First-principles data

ZnSiN₂ (zinc silicon nitride) (R3m, no. 160), (0001) biaxial strain, ε = -1.2% by GGA-PBEsol (remark: without LO-TO splitting) → highest optical phonon frequency at Γ 1014 cm⁻¹
I₂O₅ (iodine pentoxide) (P2₁/c, no. 14), (010) biaxial strain, ε = -3% by r²SCAN → average volume per atom 15 Å^3/atom
ordered MoS₁.₅Te₀.₅ (P3m1, no. 156), +3% [0001] uniaxial strain by PET-OMAD-S+D3(BJ) (machine-learned potential) → total energy per atom referenced to zero strain 4.003 meV per atom, axial stress under uniaxial loading (tensile positive) 2.305 GPa
HfSiC2 (P3m1), +1.5% shear strain between [1-100] and [0001] by PET-OMat-S (machine-learned potential) → total energy per atom referenced to zero strain 0.229 meV per atom, shear stress τ 0.315 GPa
ReSTe (P-6m2) by DFT-LDA (remark: doubtful: it includes the strain energy of another functional's geometry) → formation energy from the elements -0.1 eV atom⁻¹
hexagonal lanthanum chloride by HSE06@PBE → calculated energy gap 6.5 eV; vs measured: band gap = 7.0 eV
Al2 Hf1 O6 Sr1 (P4/mmm, no. 123) by GGA-PBEsol (remark: without LO-TO splitting) → highest optical phonon frequency at Γ 863 cm⁻¹
GeSb2Se2Te2 (I-4m2) by GGA-PBE → formation energy from the elements -0.1 eV atom⁻¹
ordered Hf₀.₅Zr₀.₅O₂ (Pc, no. 7), (100) biaxial strain, ε = -1.5% by GGA-PBE → maximum first-shell bond length around oxygen 2.258 Å, lattice strain perpendicular to the (100) planes 1.109 %
ordered Mg₀.₆Zn₀.₄S (I4/mmm, no. 139) by GGA-PBEsol (remark: without LO-TO splitting) → highest optical phonon frequency at Γ 327 cm⁻¹
Br1 I2 Pb1 Rb1 (Pmmm, no. 47), under 6 GPa pressure by PBEsol+D3(BJ) → calculated smallest valence-to-conduction band gap at the same k-point 1.454 eV
TiV2Si2C5 (R3m), on the lattice of TiMo2Si2C5 by GGA-PBE → calculated energy gap 0.0 eV
ordered W₀.₇₅Mo₀.₂₅ (P2/m, no. 10), (100) biaxial strain, ε = -1.6% by GGA-PBE → maximum first-shell bond length around tungsten 2.797 Å, lattice strain perpendicular to the (100) planes 1.420 %
In1 K1 P2 S7 (C2, no. 5), (001) biaxial strain, ε = -1.5% by GGA-PBEsol → calculated energy gap 2.0 eV
TiSb (Fm-3m) by DFT-LDA → N(E) within ~0.2 eV of EF 1.087 states/eV per atom, Fermi-surface average of vF 3.383 10⁵ m/s
ordered Hf₀.₅Ti₀.₅N (C2/m, no. 12), C2/m-ordered by TPSS → N(E) within ~0.4 eV of EF 0.387 states/eV per atom
ordered Ta₀.₂₅Nb₀.₇₅Se₂ (Cmmm, no. 65) by r²SCAN → N(E) within ~0.4 eV of EF 0.585 states/eV per atom
α-germanium monosulfide, uniaxial [001] strain of +2%, laterally clamped by DFT-LDA → conduction-band effective mass 0.20 m_e
Ag2 Ge1 Li4 Zn1 (R3m, no. 160), -0.75% [0001] uniaxial strain by SevenNet-0 (machine-learned potential) → total energy per atom referenced to zero strain 0.183 meV per atom, axial stress under uniaxial loading (tensile positive) -0.505 GPa
Mn1 O5 Ti2 (Cmcm, no. 63) by PBE+U → average volume per atom 12 Å^3/atom
Ba1 F3 K1 (Pm-3m, no. 221) by r²SCAN → average volume per atom 20 Å^3/atom
O5 Ta1 V1 (P2/m, no. 10), (001) biaxial strain, ε = +2% by GGA-PBEsol → average volume per atom 16 Å^3/atom; vs measured: unstrained O5 Ta1 V1 (Pnma): volume = 16.19 Å³/atom (diffraction)
InB2AlP4 (Amm2), +1% uniaxial strain along [001] by AM05 (remark: doubtful: the gap is so narrow that the bands may be inverted) → hole eff. mass (directional harmonic avg.) 0.267 m_e
Bi1 Fe1 O8 Ta2 (Cm, no. 8), +2% [010] uniaxial strain by GGA-PBEsol → lattice constant a 12.57 Å, b-axis length 3.936 Å, cell parameter along the c axis 6.207 Å, calculated density 8.162 g/cm3, mean nearest-neighbor separation 1.990 Å, minimum first-shell coordination distance d_min of O 1.911 Å